Simulation summary

MgCu$_2$SnTe$_4$ (I-4), neutral v$_{\mathrm{Cu}}$ center (site 2 of 2), vs. pure elements, 32 atoms/cell; RPBE (remark: doubtful: it includes the strain energy of another functional's geometry); formation energy: 0.37 eV
Sc6AlInN8 (Pmm2); HSE; calculated band gap: 1.46 eV
WSeTe (P6$_3$mc), nanosheet, 3L; HSEsol (remark: doubtful); electron affinity: 3.16 eV
HfTiC2 (R-3m), (11-20) surface, 4.7 Å film; DFT-LDA; work function: 4.06 eV
Ta2O5 (Pmmn), (010) surface, 6.5 Å film; GGA-PBE; ionization potential: 5.32 eV
Ni2Ge (Pnma); GGA-PBE; volume: 12.0 Å³/atom
HfTiN$_2$ (P-6m2), (11-20) facet, 6.1 Å thick film; GGA-PBEsol; calculated band gap: 0.00 eV
selenium (P3$_1$21), Br$_{\mathrm{Se}}$ center, 1-in-27 replacement; GGA-PBEsol (remark: doubtful); net spin moment of the cell: 0.166 μB; largest spin moment on one atom: 0.028 μB
tetragonal strontium titanate (I4/mcm), (100) facet, 5.5 Å thick film; rev-vdW-DF2; ionization potential: 5.77 eV [measured: SrTiO3 (cubic perovskite, Pm-3m): ionisation energy = 7.5 eV ((001) face, photoelectron spectroscopy)]
NbMoTe$_4$ (P-6m2), neutral v$_{\mathrm{Te}}$ center (next to 3 Nb), simulation box of 24 atoms; optB88-vdW; density of states within about 0.4 eV of the Fermi level: 0.312 states/eV per atom
Ag$_3$Cu$_3$Sn$_2$ (Pmm2); r2SCAN+rVV10 (remark: doubtful: it includes the strain energy of another functional's geometry); formation energy: 0.08 eV/atom
LiAlPI (R3m), (11-20) facet, 6.3 Å thick film; vdW-DF-cx (remark: doubtful: the cells may differ in a second way, such as a distortion that only some of them made, so their differences needn't come from the stated change); ionization potential: 4.93 eV
Sn3GeSi8 (Cm), neutral Ge-on-Sn antisite (site 2 of 3), 36-atom cell, from the pure elements; MACE-MPA-0 (machine-learned potential); formation energy: -0.34 eV
hexagonal WO3 (P6/mmm); MACE-MPA-0 (machine-learned potential); volume: 15.7 Å³/atom [measured: volume = 14.99 Å³/atom (diffraction)]
MgZn (Pmmn), (100) facet, 7.8 Å thick film; GGA-PBEsol (remark: doubtful); density of states within about 0.2 eV of the Fermi level: 0.358 states/eV per atom
ThCr2Si2-type ScCo$_2$Si$_2$, Ni$_{\mathrm{Co}}$ center, 1-in-10 replacement; GGA-PBE; density of states within about 0.4 eV of the Fermi level: 0.561 states/eV per atom
PbGe5 (C2/m), (001) surface, 9.8 Å film; GGA-PBE; surface energy: 0.79 J/m2
HgZnSeTe (R3m), (11-20) facet, 8.6 Å thick film; r²SCAN (remark: doubtful: it includes the strain energy of another functional's geometry); surface energy: 0.23 J/m2
Sb$_4$Se$_3$STe$_2$ (Pm); PET-OMat-S+D3(BJ) (machine-learned potential); shear modulus (Hill average): 16.20 GPa; Young's modulus (Hill average): 41.63 GPa; highest zone-centre vibration of the computed cell: 194.4 cm⁻¹; energy of mixing from Sb2Se2Te and Sb2S2Te in the R3m structure: 1.515 meV/atom; Poisson's ratio (Hill average): 0.285
Ge$_5$SSe$_2$Te$_2$ (Cm), (010) facet, 8.0 Å thick film; PET-OMat-S (machine-learned potential); surface energy: 0.21 J/m2
defect chalcopyrite zinc indium selenide, neutral v$_{\mathrm{Zn}}$ center, -1% biaxial strain in the (001) plane, 35-atom supercell; HSE; calculated widest gap near the Fermi level: 1.422 eV; calculated gap between filled and empty levels: 0.000 eV [measured: undoped ZnIn2Se4 (I-4): band gap = 1.82 eV]
HfSnSe4, sheet; PW91; density of states within about 0.4 eV of the Fermi level: 0.207 states/eV per atom
Nb$_2$AsP (Imm2), (010) facet, 3.4 Å thick film; GGA-PBE (remark: doubtful: it includes the strain energy of another functional's geometry); surface energy: 1.82 J/m2
TiPdGe (P-62m), Sb$_{\mathrm{Ge}}$ center (next to 6 Pd and 3 Ti), 1-in-9 replacement; r²SCAN; lattice constant a: 6.619 Å; lattice constant c: 3.774 Å; mean distance from the doped site to its 9 nearest neighbours: 2.700 Å; change in volume per atom: 2.149 %